DFT results

At the HSE06 level, Ru incorporated on the Ti sublattice in tetragonal lead titanate (#99) (on 1 of 8 sublattice sites) shows a calculated widest gap near the Fermi level of 2.113 eV, a calculated gap between filled and empty levels of 2.113 eV, a net spin moment of the cell of 2 μB and a largest spin moment on one atom of 1.131 μB.
According to MS1, rhombohedral LaGaO3 (R-3c) has a calculated widest gap near the Fermi level of 3.968 eV and a calculated gap between filled and empty levels of 3.968 eV. In experiments on LaGaO3 (Pnma), the band gap is 4.4 eV.
According to HSE06, O substituting for N (site 7 of 7) in Y3Sc4N7 (I4mm) (7.14% O) (remark: doubtful) has a calculated widest gap near the Fermi level of 0.806 eV.
According to HSEsol, Cr incorporated on the Fe sublattice in BaLa2FeS5 (#140) (on 1 of 4 sublattice sites) has a calculated widest gap near the Fermi level of 1.298 eV, a calculated gap between filled and empty levels of 1.298 eV, a net spin moment of the cell of 16 μB and a largest spin moment on one atom of 3.421 μB.
At the r²SCAN+D3(BJ) level, Pb incorporated on the W sublattice in tungstenite (tungsten disulfide) (#194) (on 1 of 8 sublattice sites) (remark: doubtful) shows a calculated widest gap near the Fermi level of 0.288 eV. In the lab, undoped WS2 (2H, P63/mmc) shows a band gap of 1.4 eV (bulk, indirect).
At the HSE06 level, Ni incorporated on the Zr sublattice in zirconium silicate (ZrSiO4) (#141) (on 1 of 6 sublattice sites) shows a calculated widest gap near the Fermi level of 2.014 eV, a calculated gap between filled and empty levels of 0.567 eV, a net spin moment of the cell of 4 μB and a largest spin moment on one atom of 2.033 μB. Experimentally, undoped ZrSiO4 (body-centred tetragonal, I41/amd) has a band gap of 6.5 eV (approximate experimental value).
According to r²SCAN0, LuScB2O6 (R-3) has a calculated widest gap near the Fermi level of 7.808 eV and a calculated gap between filled and empty levels of 7.808 eV.
At the HSE06 level, H incorporated on the O sublattice (site 3 of 3) in Sc3NO3 (#11) (on 1 of 12 sublattice sites) shows a calculated widest gap near the Fermi level of 2.342 eV and a calculated gap between filled and empty levels of 0.000 eV.
At the HSE06 level, K3TaSeTe3 (#160) shows a calculated widest gap near the Fermi level of 2.064 eV and a calculated gap between filled and empty levels of 2.064 eV.
At the LDA level, a neutral native K interstitial in potassium indium tungstate (KInW2O8) (#164) (36-atom simulation cell) shows a calculated widest gap near the Fermi level of 4.286 eV and a calculated gap between filled and empty levels of 0.000 eV.
At the r2SCAN level, O incorporated on the N sublattice (next to 2 Ga and 2 In) in In2GaAlN4 (#38) (dopant: O, 4.17%) shows a calculated widest gap near the Fermi level of 0.950 eV and a calculated gap between filled and empty levels of 0.000 eV.
According to HSE06, Nb incorporated on the Ta sublattice in BaTa2As2O11 (#166) (dopant: Nb, 25%) has a calculated widest gap near the Fermi level of 4.011 eV and a calculated gap between filled and empty levels of 4.011 eV.
According to PBEsol, wolframite nickel tungstate (remark: not the ground state) has a calculated widest gap near the Fermi level of 0.365 eV and a calculated gap between filled and empty levels of 0.365 eV. In experiments on NiWO4 (P2/c), the band gap is 2.97 eV (wolframite).
According to DD-PBE0, Pd incorporated on the Zn sublattice in zinc silicate-II (on 1 of 12 sublattice sites) has a calculated widest gap near the Fermi level of 4.562 eV, a calculated gap between filled and empty levels of 4.562 eV, a net spin moment of the cell of 2 μB and a largest spin moment on one atom of 1.436 μB. As measured, undoped Zn2SiO4 (willemite, R-3) has a band gap of 5.4 eV.
According to rVV10, SnI2O6F2 (#4) has a calculated widest gap near the Fermi level of 3.069 eV and a calculated gap between filled and empty levels of 3.069 eV. Experiment gives it a band gap of 4.08 eV.
According to HISS, InAlSb2 (#6) has a calculated widest gap near the Fermi level of 1.680 eV and a calculated gap between filled and empty levels of 1.680 eV.
According to HSE06+D3(BJ), P incorporated on the S sublattice (next to 2 Sc and 1 Ta) in ScTaS4 (#10) (on 1 of 16 sublattice sites) has a calculated widest gap near the Fermi level of 0.276 eV and a calculated gap between filled and empty levels of 0.000 eV.
At the SCAN+rVV10 level, RaGa2SiSe6 (#1) shows a calculated widest gap near the Fermi level of 2.666 eV and a calculated gap between filled and empty levels of 2.666 eV.
At the r²SCAN+D3(BJ) level, a neutral Sb monovacancy in RhSbO4 (#109) (24-atom simulation cell) shows a calculated widest gap near the Fermi level of 0.437 eV and a calculated gap between filled and empty levels of 0.000 eV.
According to HSE06, Au incorporated on the Ti sublattice (site 1 of 2) in La4Ti3O12 (#148) (on 1 of 6 sublattice sites) has a calculated widest gap near the Fermi level of 1.802 eV, a calculated gap between filled and empty levels of 1.802 eV, a net spin moment of the cell of 1 μB and a largest spin moment on one atom of 0.376 μB. Experimentally, undoped La4Ti3O12 (R-3) has a band gap of 3.9 eV (powder, diffuse reflectance).
According to PBEsol, a neutral native Cl interstitial in cesium tetrachloroferrate(III) (CsFeCl4) (#62) (24-atom simulation cell) has a calculated widest gap near the Fermi level of 0.523 eV and a calculated gap between filled and empty levels of 0.523 eV.
According to mBJ, In incorporated on the Si sublattice (site 2 of 5) in SnSi5C6 (#8) (on 1 of 15 sublattice sites) has a calculated widest gap near the Fermi level of 2.921 eV and a calculated gap between filled and empty levels of 0.000 eV.
At the HSE06 level, a neutral Se monovacancy (site 2 of 2) in Cd3SSeTe (#6) (24-atom simulation cell) shows a calculated widest gap near the Fermi level of 1.617 eV and a calculated gap between filled and empty levels of 1.617 eV.
According to HSE06+D3(BJ), Ge incorporated on the Sb sublattice in Sb2STe2 (#166) (on 1 of 14 sublattice sites) has a calculated widest gap near the Fermi level of 0.418 eV and a calculated gap between filled and empty levels of 0.000 eV.